Simulation summary

[r2SCAN meta-GGA] Rh8La2As in Amm2, no. 38: permittivity at 633 nm (ε1) = -10, permittivity at 633 nm (ε2) = 23
[r2SCAN meta-GGA] beta-Cu2P2O7 in C2/m: volume = 11 Å³/atom; vs expt.: volume 10.91 Å³/atom (diffraction)
[r2SCAN+rVV10] ordered Y2AsTe0.5Se0.5 in P2/m, no. 10: absorption of a small sphere in water (400 to 700 nm) = 9.2 μm²/μm³, absorption of a small sphere in water (700 to 1350 nm) = 21 μm²/μm³
[r2SCAN+rVV10] C10H22O4 in P21/c, no. 14: hole mass (along b) = 2.2 m_e, hole mass (at 2° from a) = 31 m_e
[r2SCAN meta-GGA] ordered Ba0.5Sr0.5CuGe in P-3m1, no. 164: volume = 25 Å³/atom
[r2SCAN meta-GGA] GaZn4Y5 in P4/mmm, no. 123: interband ε2 (0.5 eV) = 17, interband ε2 (0.75 eV) = 10, interband ε2 (1 eV) = 13, interband ε2 (1.25 eV) = 22, interband ε2 (1.5 eV) = 25, interband ε2 (2 eV) = 19
[HSE06 hybrid DFT] NiZnNa2F6 in P21/c, no. 14: sizes of the largest moments within atomic spheres (Ni) = 1.76 μB
[r2SCAN+rVV10] C12H16F4O4 in P-1, no. 2: mean electron mass = 4.50 m_e